First-principles data

- CaY$_{3}$Al$_{8}$ (R3m): MACE-MPA-0 (machine-learned potential) volume 20.5 Å3/atom
- PtCo$_{5}$Al$_{6}$ (Cmmm): r2SCAN meta-GGA volume 11.9 Å3/atom
- Ag$_{2}$GeS$_{3}$ (Cmc2$_{1}$), [010] axis strained uniaxially by -1.2%: HSE06 hybrid DFT volume 22.5 Å3/atom; vs experimental value: unstrained Ag2GeS3 (Cmc21): volume = 22.06 Å³/atom (diffraction)
- TaMo8 (I4/mmm), +1.5% biaxial strain in the (100) plane: optPBE-vdW volume 16.5 Å3/atom
- TiZrN$_{2}$ (C2/m): DFT-LDA volume 10.4 Å3/atom
- KRuBi$_{2}$O$_{6}$ (R3), biaxially strained by -1.2% in the (0001) plane: DFT (PBEsol) volume 14.9 Å3/atom
- Al$_{6}$GaP$_{4}$As$_{3}$ (R3m), biaxially strained by +0.8% in the (0001) plane: r2SCAN meta-GGA volume 21.7 Å3/atom
- ScAl$_{2}$Ga$_{2}$N$_{5}$ (I$\bar{4}$m2), biaxially strained by +1% in the (001) plane: MACE-MPA-0+D3(BJ) (machine-learned potential) volume 11.6 Å3/atom
- cobalt digermanide (Cmce), biaxially strained by +4.5% in the (100) plane: r2SCAN meta-GGA volume 14.9 Å3/atom
- Ag2ReCl6 (Fm-3m): MACE-MPA-0 (machine-learned potential) volume 24.5 Å3/atom; vs experimental value: Ag2ReCl6 (R-3): volume = 23.19 Å³/atom (293 K, diffraction)
- Ge$_{3}$SiC$_{2}$ (Cm), at 5 GPa: DFT (PBEsol) volume 14.1 Å3/atom
- C$_{10}$H$_{12}$O$_{8}$ (P$\bar{1}$), at 2 GPa: rVV10 volume 8.5 Å3/atom; vs experimental value: C10H12O8 (P-1) at ambient pressure: volume = 9.93 Å³/atom (295 K, diffraction)